Computed values

- Cd2MgTe3 (space group P3m1): PBEsol average volume per atom 34 A^3/atom
- Ti2SrBaO6 (space group Cm), under biaxial strain of +2% in the (001) plane: rigid-ion Morse (force field) (remark: doubtful) average volume per atom 13 A^3/atom
- ordered W0.5Mo0.5Se2 (space group P-6m2), under biaxial strain of +0.8% in the (0001) plane: rev-vdW-DF2 average volume per atom 21 A^3/atom
- Al5InP2As4 (space group Pmm2): PBEsol average volume per atom 23 A^3/atom
- NiIr11 (space group P-6m2), ε_[1-100] = -1.2%, uniaxial: PBE average volume per atom 14 A^3/atom
- skutterudite IrSb3: r²SCAN average volume per atom 25 A^3/atom [measured: volume = 24.76 Å³/atom (diffraction)]
- AlIn2AsSb2 (space group Imm2), under biaxial strain of -3% in the (001) plane: SevenNet-0 (machine-learned potential) average volume per atom 31 A^3/atom
- In2BiYO6 (space group P-3m1): MACE-MPA-0 (machine-learned potential) average volume per atom 15 A^3/atom